Simulation summary

With DFT (r2SCAN), we obtain for ordered YCl1.5I1.5 in P-6 (remark: doubtful: it relaxed to a cell whose proportions differ from the given one's by over 8%) a volume of 35.0 Å³ per atom.

Calculations on RbK2Cu3AsP in R3m with DFT (LDA) yield a computed band gap of 1.05 eV.

Calculations on the cesium yttrium bismuth hydride CsYBiH in P3m1 (in the unit cell of CsInBiH) with SG4 (remark: without LO-TO splitting) yield a highest zone-center phonon of 1280 cm⁻¹.

Calculations on barium aluminum tantalate in Fm-3m (external pressure of 8 GPa) with DFT (r2SCAN) yield a volume of 12.2 Å³ per atom.

With hybrid DFT (HSE06), we obtain for zinc-blende magnesium telluride ([001] axis strained uniaxially by +2.4%) a computed smallest direct gap of 3.190 eV. In the lab, unstrained MgTe (F-43m) shows a band gap of 3.6 eV.

Calculations on Au2AsPO8 in C2 with rMGGAC yield a hole mass (harmonic mean over directions) of 2.644 m_e.

With DFT-PBEsol, we obtain for the calcium telluride CaTe2 in I4/mcm (remark: doubtful: differences from other cells or methods may come from unequal k-meshes, smearings or other settings) a mean linear thermal expansion coefficient at 300 K of 19.30 10⁻⁶/K and a mean Grüneisen parameter at 300 K of 1.714.

Calculations on the tantalum vanadium molybdenum phosphide TaV2MoP4 in Pmm2 with hybrid DFT (HSE06) yield a formation energy of -0.92 eV per atom.

With TASK, we obtain for Cd4HgSSe4 in R3m a hole mass (harmonic mean over directions) of 0.301 m_e.

With DFT-PBEsol, we obtain for Zr4C3N in P4/mmm a density of states within about 0.2 eV of the Fermi level of 0.214 states/eV per atom, a shear modulus (Hill average) of 180.4 GPa, a Young's modulus (Hill average) of 434.7 GPa, an elastic constant C12 of 148.2 GPa, an elastic constant C13 of 112.8 GPa and an elastic constant C44 of 168.8 GPa.

Calculations on Na3TeF in Pm-3m with DFT-PBEsol (remark: without LO-TO splitting) yield a highest zone-center phonon of 243 cm⁻¹.

Calculations on the yttrium hafnium zirconium antimonide Y2HfZrSb2 in Immm with hybrid DFT (HSE06) yield a density of states within about 0.4 eV of the Fermi level of 0.764 states/eV per atom and an energy of mixing from YZrSb and YHfSb in the I4/mmm structure of -2.523 meV/atom.

With optB88-vdW, we obtain for LaHf2Zn in P4/mmm a density of states within about 0.2 eV of the Fermi level of 0.699 states/eV per atom and a mean Fermi velocity of 3.260 10⁵ m/s.

With DFT (r2SCAN), we obtain for the barium indium oxide BaIn2O4 in P2_1/m an electron effective mass of 0.34 electron masses.

Calculations on CuSnSb in Pmn21 with DFT-PBEsol yield a phonon-limited resistivity at 300 K of 17.2 μΩ cm.

With DFT (r2SCAN), we obtain for Ba2SiS2Se2 in P21/m a static dielectric constant of 11.1.

With hybrid DFT (HSE06), we obtain for Ba2Bi3 intermetallic in Immm (+2% (001) biaxial strain) a computed band gap of 0.00 eV. In the lab, unstrained Ba2Bi3 (Immm) shows a band gap of 0 eV (a metal, no gap).

With DFT (r2SCAN), we obtain for MgHfIrZn in F-43m (remark: without LO-TO splitting) a highest zone-center phonon of 283 cm⁻¹.

With DFT (r2SCAN), we obtain for thallium hexafluoroantimonate in R-3m a volume of 16.7 Å³ per atom.

Calculations on SnGe2SiO8 in Cmmm with DFT (r2SCAN) yield a formation energy of -2.07 eV per atom.

Calculations on the scandium nickel arsenide Sc2NiAs in Amm2 (-3% (001) biaxial strain) with hybrid DFT (HSE06) yield a computed band gap of 0.00 eV.

Calculations on InS in Pnnm with optB88-vdW yield a computed smallest direct gap of 1.381 eV. Experimentally, it has a smallest direct gap of 2.44 eV (single crystal, 300 K, optical measurements).

With r²SCAN+rVV10, we obtain for MnGe2I6 in C2/m (on the lattice of MgGe2I6) a largest spin moment on one atom of 4.633 μB.

Calculations on AgCuCdSiTe4 in I-4 (+2% biaxial strain in (110), no Poisson relaxation) with hybrid DFT (HSE06) yield a computed band gap of 1.01 eV.